Computed values

## CsLiHgS2 in Cmme
r²SCAN+rVV10 results
density: 5.30 g/cm³
cohesive energy: 2.90 eV/atom

## Li2CuF4 in Cmce
DFT-r2SCAN results
density: 3.41 g/cm³
energy above competing phases: 42 meV/atom
cohesive energy: 4.06 eV/atom

## WMgEu2O6 in P21/c
DFT-PBE results
volume: 13 Å³/atom

## WLuBa2O6 in I4/mmm
r²SCAN+U results
largest atomic moment: 0.42 μB
magnetisation: 0.00 T
lead of parallel spins over the best other order: -27 meV per magnetic atom

## HfPtSn in F-43m
DFT-PBE results
volume: 22 Å³/atom
expt.: volume 20.94 Å³/atom (diffraction)

## GdGaAl in P-6m2, compare: mixture
DFT-PBEsol results
band gap in PBEsol: 0.00 eV

## Ho2ScInO6 in C2/m
optB86b-vdW results
density: 8.05 g/cm³

## VCrMnO5 in C2/c
PBE+U results
calculated least direct gap: 1.36 eV

## GeB2O3F2 in P31m
DFT-r2SCAN results
density: 3.77 g/cm³
energy above competing phases: -11 meV/atom
cohesive energy: 5.74 eV/atom

## Ni2Se3S in P2/m
DFT-r2SCAN results
density: 5.95 g/cm³
energy above competing phases: 26 meV/atom
cohesive energy: 3.63 eV/atom

## Au2HgGeTe4 in I222
r²SCAN+rVV10 results
remark: with spin-orbit coupling
energy above competing phases: 52 meV/atom

## DySI in P21/c
DFT-r2SCAN results
remark: 4f moments left out
net moment: 0.0 μB/atom